Ti2SiPb (Pmmm); PET-MAD-S 1.6 (machine-learned potential) (remark: doubtful: the cell's symmetry or starting geometry may have kept it from a lower structure); volume 18 Å³ per atom
SnSb (P6/mmm, No. 191), superlattice period 3 + 3; GGA-PBEsol; volume 27 Å³ per atom [experiment: SnSb (Fm-3m): volume 28.79 Å³/atom (diffraction)]
NbCr$_{2}$RuC$_{2}$ (P4mm, No. 99); GGA-PBE; volume 11 Å³ per atom
TiTaMo2 (C2/m); MACE-MPA-0 (machine-learned potential); volume 16 Å³ per atom
In$_{2}$GaAlSb$_{2}$As$_{2}$ (Pmm2, No. 25), superlattice period 2 + 2; r²SCAN; volume 29 Å³ per atom
CdHgS$_{2}$ (P3m1, No. 156); Stillinger-Weber (force field); volume 25 Å³ per atom
In$_{2}$GaAlAs$_{2}$P$_{2}$ (Pmm2, No. 25), superlattice period 1 + 1; PET-MAD-S 1.6 (machine-learned potential); volume 24 Å³ per atom
CoCuGaAs (Pmn2$_{1}$, No. 31); SevenNet-l3i5 (machine-learned potential) (remark: doubtful: it relaxed to a cell whose proportions differ from the given one's by over 8%); volume 14 Å³ per atom